DFT results

With PET-OMat-S (machine-learned potential), we obtain for InN4ScY2 [P2/m, #10] a bulk modulus of 165 GPa.
With PET-OMat-S (machine-learned potential), we obtain for C4Na4PdPt [P-3m1, #164] a formation energy of -0.1 eV/atom.
Calculations on BrClInK [P4mm, #99] with DFT-r2SCAN yield a hole mass (harmonic mean over directions) of 1.143 m_e.
Calculations on AlCu2Ni [Cmmm, #65] (-3% isotropic strain within the (010) plane) with DFT-PBE yield a longest distance from Al to its first shell of neighbours of 2.635 Å and a strain normal to the (010) plane of 4.496 %.
Calculations on AlGa2P2Sb [Imm2, #44] (-1.5% isotropic strain within the (001) plane) with GLLB-SC yield a computed band gap of 1.4 eV.
Calculations on Cs2I6Pd [I4/mmm, #139] with vdW-DF-C09 yield a volume of 38 Å³/atom.
With MACE-MPA-0 (machine-learned potential), we obtain for CaSeTeZn [P3m1, #156] a formation energy of -1.1 eV/atom.
With SevenNet-l3i5 (machine-learned potential), we obtain for Ti2HfCN2 [I4/mmm] a formation energy of -1.4 eV/atom.
Calculations on O4RuV [Cmmm, #65] (-1.5% isotropic strain within the (001) plane) with DFT-PBEsol yield a volume of 10 Å³/atom.
With DFT-HSE06, we obtain for GeO4Ti [Cmmm, #65] a computed band gap of 2.9 eV.
With r²SCAN+rVV10+SOC, we obtain for In5Sn [R32, #155] (-1% isotropic strain within the (0001) plane) a computed band gap of 0.0 eV.
With DFT-PBEsol, we obtain for AlNiRuTi [P4mm, #99] a density of states within about 0.2 eV of the Fermi level of 0.364 states/eV per atom, a mean Fermi velocity of 3.953 10⁵ m/s, a Drude plasma energy (mean over directions) of 3.613 eV, a Drude plasma energy (in the basal plane) of 4.278 eV, a resistivity times mean free path, ρλ (mean over directions) of 17.03 10⁻¹⁶ Ω m² and a resistivity times mean free path, ρλ (in the basal plane) of 12.02 10⁻¹⁶ Ω m².
Calculations on Pb2ZrTiO6 [Pmm2] with DFT (LDA) yield a computed band gap of 2.2 eV.
Calculations on Mn6Na5O12 [P1, #1] with PBE+U yield a lattice constant a of 6.294 Å, a lattice constant b of 7.019 Å and a lattice constant c of 7.070 Å.
With PET-MAD-S 1.6 (machine-learned potential), we obtain for Al2GaLuS6 [R3, #146] a bulk modulus of 91 GPa.
Calculations on monoclinic argentic oxide (+1.6% isotropic strain within the (001) plane) with WC (remark: doubtful) yield a volume of 13 Å³/atom. When unstrained AgO (P21/c) is measured, the volume is 13.25 Å³/atom (diffraction).
With rSCAN, we obtain for Mo6TaTi [P4/mmm, #123] (under 6 GPa) a density of states within about 0.2 eV of the Fermi level of 0.538 states/eV per atom.
Calculations on CrMnP2 [P-3m1, #164] with AM05 yield a density of states within about 0.2 eV of the Fermi level of 0.635 states/eV per atom, a mean Fermi velocity of 2.773 10⁵ m/s, a spin polarisation near the Fermi level of -5.13 % and a largest spin moment on one atom of 1.525 μB.
Calculations on InGaNSb [R3m] (-0.8% uniaxial strain along [0001]) with DFT-r2SCAN (remark: doubtful) yield a mean Fermi velocity of 4.616 10⁵ m/s.
With PBE+D3, we obtain for beta-trisilicon tetranitride (initial structure: P63) (remark: doubtful: it includes the strain energy of another functional's geometry) an energy relative to the P31c structure of -2.64 meV/atom.
Calculations on SnGeSSe [Pm] with HSE06@PBE yield a computed band gap of 1.1 eV.
With rSCAN, we obtain for a 2D form of BiSbSeTe2 (biaxial in-plane strain ε = +1%) (remark: doubtful) an ionization potential of 5.6 eV.
Calculations on CuO2Zn [R-3m, #166] (under 12 GPa) with DFT-PBEsol (remark: doubtful) yield a density of states within about 0.2 eV of the Fermi level of 0.556 states/eV per atom and a largest spin moment on one atom of 0.575 μB.
Calculations on AlC2Ta3 MAX phase (+2.4% isotropic strain within the (0001) plane) with DFT-PBE yield a density of states within about 0.4 eV of the Fermi level of 0.264 states/eV per atom.